Simulation summary

Within MACE-MPA-0 (machine-learned potential), MgCuSn2H6 [Amm2] (remark: without LO-TO splitting) is found to have an ω$_{max}$(Γ) of 3439 1/cm. CuPt-ordered GaAlAs2 [R3m] (at 2 GPa) was studied in GFN1-xTB (tight binding) (remark: without LO-TO splitting), where its ω$_{max}$(Γ) equals 342 1/cm. Measurements on BN (hexagonal, AA' stacking, P63/mmc) find a highest zone-centre phonon of 1366 cm⁻¹ (Raman spectroscopy). Within vdW-DF, boron nitride (BN) [P-6m2] (remark: without LO-TO splitting) is found to have an ω$_{max}$(Γ) of 1352 1/cm. W$_{2}$Mo$_{5}$CrN$_{8}$ [Pm] was studied in SevenNet-0 (machine-learned potential) (remark: without LO-TO splitting), where its ω$_{max}$(Γ) equals 574 1/cm. MoRuSi [F-43m] was studied in MACE-MPA-0 (machine-learned potential) (remark: without LO-TO splitting), where its ω$_{max}$(Γ) equals 281 1/cm. Within PET-OMat-S (machine-learned potential), NiTiF6 [Fm-3m] (remark: without LO-TO splitting) is found to have an ω$_{max}$(Γ) of 666 1/cm. B2 ScRu [Pm-3m] (at 8 GPa) was studied in TPSS (remark: without LO-TO splitting), where its ω$_{max}$(Γ) equals 242 1/cm. YNi$_{2}$Ge$_{2}$ [I4/mmm] was studied in r2SCAN (remark: without LO-TO splitting), where its ω$_{max}$(Γ) equals 259 1/cm. Within PET-MAD-S 1.6 (machine-learned potential), MoPb$_{2}$ [P6$_{2}$22] (remark: without LO-TO splitting) is found to have an ω$_{max}$(Γ) of 156 1/cm. IrNi$_{2}$Cu$_{2}$ [R-3m] was studied in PET-OMat-S (machine-learned potential) (remark: without LO-TO splitting), where its ω$_{max}$(Γ) equals 266 1/cm. As measured, unstrained KTaO3 (Pm-3m) has a highest zone-centre phonon of 546 cm⁻¹ (single crystal, 300 K, hyper-Raman scattering). KTaO3 [Pm-3m] (+1.5% uniaxial strain along [110]) was studied in PBEsol (remark: without LO-TO splitting), where its ω$_{max}$(Γ) equals 533 1/cm. Li$_{2}$BiNbSe$_{6}$ [P4/m] was studied in PET-OMat-S (machine-learned potential) (remark: without LO-TO splitting), where its ω$_{max}$(Γ) equals 190 1/cm. Within CHGNet 0.3.0 (machine-learned potential), LaCuZr$_{2}$O$_{6}$ [P4/mmm] (remark: without LO-TO splitting) is found to have an ω$_{max}$(Γ) of 728 1/cm. Within MACE-MPA-0 (machine-learned potential), ordered Mg$_{2}$Ge$_{0.5}$Si$_{0.5}$O$_{4}$ [P3m1] (remark: without LO-TO splitting) is found to have an ω$_{max}$(Γ) of 894 1/cm. Within MACE-MPA-0 (machine-learned potential), RuPC [Pmm2] (remark: without LO-TO splitting) is found to have an ω$_{max}$(Γ) of 517 1/cm. LiGaSiO$_{4}$ [C2/m] (under 8 GPa) was studied in PBEsol (remark: without LO-TO splitting), where its ω$_{max}$(Γ) equals 1010 1/cm. Within bond-order (force field), Cd$_{6}$Se$_{5}$Te [Cm] (remark: without LO-TO splitting) is found to have an ω$_{max}$(Γ) of 226 1/cm. SrAl2ZrO6 [P4/mmm] was studied in MACE-MPA-0 (machine-learned potential) (remark: without LO-TO splitting), where its ω$_{max}$(Γ) equals 820 1/cm. Within PBEsol, potassium antimonide (K$_{3}$Sb) [P6$_{3}$/mmc] (remark: without LO-TO splitting) is found to have an ω$_{max}$(Γ) of 133 1/cm. In experiments on GeO2 (rutile, P42/mnm) at ambient pressure, the highest zone-centre phonon is 870 cm⁻¹ (single crystal, B2g, Raman). pyrite-type germanium dioxide (under 6 GPa) was studied in CHGNet 0.3.0+D3(BJ) (machine-learned potential) (remark: without LO-TO splitting), where its ω$_{max}$(Γ) equals 692 1/cm. Within PET-MAD-S 1.6 (machine-learned potential), a two-dimensional (2D) nanosheet of scandium(III) telluride (Sc$_{2}$Te$_{3}$) (remark: without LO-TO splitting) is found to have an ω$_{max}$(Γ) of 251 1/cm. SrCaMn$_{2}$O$_{5}$ [Pmmm] was studied in PET-OMat-S (machine-learned potential) (remark: without LO-TO splitting), where its ω$_{max}$(Γ) equals 724 1/cm. Zn2SSe [P3m1] (at 1 GPa) was studied in PBE (remark: without LO-TO splitting), where its ω$_{max}$(Γ) equals 321 1/cm. Within PET-OMat-S (machine-learned potential), K4Bi3 [Cmcm] (remark: without LO-TO splitting) is found to have an ω$_{max}$(Γ) of 123 1/cm.